First-principles data

## Ti2WSi2 [P4/mbm]
r2SCAN results
intermediate principal plasma energy normalized to the largest: 1
solar absorption efficiency of a flat surface: 44 %
light transmittance τv of a layer of thickness 200 nm under daylight illumination: 0.00 %
plasmonic figure of merit −ε′/ε″ at 555 nm: 0.00
optical reflectivity at a wavelength of 555 nm: 49 %
reflectance contrast between polarisations at 555 nm: 10 points

## defect chalcopyrite CdAl2Te4, (100) facet
r2SCAN+rVV10 results
γ_surf: 0.55 J/m²

## InGaTe3 [Cc]
PBEsol results
cell volume per atom: 32.8 Å³ per atom

## D022 hafnium trialuminide, wavelength: 633, thickness: 10
r2SCAN, for the best-conducting or the mean polarisation results
remark: above a zero of ε1 at 1.10 eV that is too damped to count
lowest plasmon energy (best-conducting or mean polarization): 16.67 eV

## CaZn2P2 [P-3m1]
r2SCAN+rVV10, without spin-orbit coupling, at 300 K results
DOS effective mass of electrons mde: 1.24 mₑ
density of states effective mass of holes mdh: 0.69 mₑ

## spinel nickel germanate, temperature: 300, grain: 50, mass of: Ge, mass: 300.0
Boltzmann equation in r2SCAN+U, with Ge's mass set to 300 results
remark: without scattering by spins
r2SCAN+U phonon thermal conductivity in the b direction at 300 K from the Boltzmann transport equation with one element's atomic mass changed: 30.73 W/(m·K)
phonon thermal conductivity in the c direction at 300 K from the BTE with r2SCAN+U force constants and an artificial mass for one element: 30.73 W/(m·K)
average lattice thermal conductivity for a grain size of 50 nm at 300 K (BTE, r2SCAN+U, atomic mass of one element changed): 7.67 W/(m·K)

## La6MoO12 [R-3], temperature: 300, mass of: Mo, mass: 183.8
Boltzmann equation in r2SCAN, with Mo's mass set to 183.8 results
share of κ_lat due to interband phonon tunnelling at 300 K (r2SCAN, Boltzmann equation, mass substitution on one element): 14.23 %
four-phonon scattering fraction for heat-carrying modes at 300 K from the Boltzmann transport equation with r2SCAN and an altered atomic mass for one element: 5.5 %
mean free path above which phonons carry half of the heat at 300 K (Boltzmann transport equation, r²SCAN, altered mass for one element): 29.4 nm
lattice thermal conductivity along the a axis at 300 K from the Boltzmann transport equation in r2SCAN with the atomic mass of one element changed: 2.92 W/(m·K)
κl,b (300 K, BTE, r2SCAN, mass substitution on one element): 2.92 W/(m·K)
κL along c at 300 K (r2SCAN BTE, mass of one atomic species changed): 3.75 W/(m·K)

## gadolinium orthogallate [Pnma]
HSE06 results
theoretical Eg (direct): 5.72 eV
theoretical fundamental gap including spin–orbit effects: 5.70 eV
density: 8.14 g/cm³
energy above the convex hull of competing phases: 39 meV/atom

## thorite (thorium silicate)
HSE06 results
theoretical bandgap: 6.92 eV

## Zn2Ni3O8 [C2/m], (100) facet, spin-restricted
r2SCAN+U results
ionization potential: 6.90 eV

## C14 VBe2 [P63/mmc]
r2SCAN results
rms Fermi velocity: 2.38 10⁵ m/s

## Cu2Ga2Te3S [C2]
HSE06 results
theoretical Eg (direct): 1.48 eV

## YPdPb [P-62m]
r2SCAN results
B0: 92 GPa

## HP-bismuth oxide [P31c]
r2SCAN results
formation energy: -1.25 eV atom⁻¹
lab value: Bi2O3 (P21/c): formation enthalpy -570.7 kJ/mol (298 K, Kubaschewski thermochemical tables)

## Ca3Bi2Te6 [R-3m]
r2SCANh results
static dielectric constant ε0: 29.0

## Sc4GeTe3 [Cmmm]
the Boltzmann equation for a metal (r2SCAN, scaled by Ziman's formula, with PBEsol's spin-orbit correction) results
phonon contribution to the resistivity at 77 K from Ziman's formula with the r2SCAN functional and any spin-orbit coupling (SOC) correction: 5.31 micro-ohm cm